Computed values

BaSrTi2O6 in R3m, neutral Ti vacancy (site 1 of 2), 30-atom cell / DFT-PBE (remark: doubtful: the moment doesn't fit the electron count, so bands are partly filled on this k-mesh) / calculated widest gap near the Fermi level 1.906 eV / calculated gap between filled and empty levels 0.000 eV [observed: Ba0.5Sr0.5TiO3 (alloy, Pm-3m): optical gap = 3.05 eV (film, spin-coated at 5500 rpm on Si(100), annealed 850 C, reflectance Tauc plot)]
Co3Ga in P63/mmc, (0001) surface, 8.1 Å film / DFT-PBE (remark: doubtful: it includes the strain energy of another functional's geometry) / surface energy 1.50 J/m2
LiAuSn2(10-10) surface in P-3m1, No. 164, thickness t = 3.8 Å / DFT-PBEsol / work function 4.29 eV
LiNiSSe in P3m1, No. 156 / DFT-PBE / density of states within about 0.2 eV of the Fermi level 0.656 states/eV per atom
Ag2InSn, (010)-oriented slab, with a thickness of about 10 Å, orientation given in the ordered crystal's own axes / DFT (LDA) / density of states within about 0.2 eV of the Fermi level 0.392 states/eV per atom
AlVSe4 in I-4, No. 82, Vac_Se^0 center, 30-atom host supercell / r2SCAN+rVV10 / calculated widest gap near the Fermi level 0.640 eV / calculated gap between filled and empty levels 0.640 eV
β-silicon nitride in P63/m, No. 176 / DFT-HSE06 / calculated smallest direct gap 6.008 eV [observed: Si3N4 (Fd-3m): band gap = 5.05 eV]
ZnAl2(10-10) surface in P-3m1, No. 164, thickness t = 9.7 Å / MACE-MPA-0 (machine-learned potential) / surface energy 0.77 J/m2
InBi in P4/nmm, (100) surface, 12.2 Å film / DFT-PBE (remark: doubtful: it includes the strain energy of another functional's geometry) / surface energy 0.39 J/m2
In2PSb(11-20) surface in P3m1, No. 156, thickness t = 8.7 Å / DFT-PBEsol / electron affinity 3.89 eV
Ca2GeO4 in P21/c, Cl substituting for O (site 2 of 4), 1 in 16 / DFT-r2SCAN / net spin moment of the cell 1 μB / largest spin moment on one atom 0.295 μB
CuSnO2 in P4mm, No. 99, two-dimensional crystal, layer count 1 / MACE-MPA-0 (machine-learned potential) (remark: doubtful: it includes the strain energy of another functional's geometry) / formation energy -0.96 eV/atom
cesium peroxide(010) surface in Immm, No. 71, thickness t = 12.7 Å / HSE06@PBE / ionization potential 3.55 eV
HfZr in P-6m2, No. 187 / DFT-PBE / density of states within about 0.4 eV of the Fermi level 1.010 states/eV per atom
WMoTe4, P_Te center (site 2 of 4) in a sheet, 6.25% P doping / DFT-PBEsol (remark: doubtful) / work function 4.54 eV
GaAlAs2, (11-20)-oriented slab, film thickness ~8 Å, {110}-oriented with respect to the parent cubic axes, P in place of the outermost As / HSE06@PBE / electron affinity 3.96 eV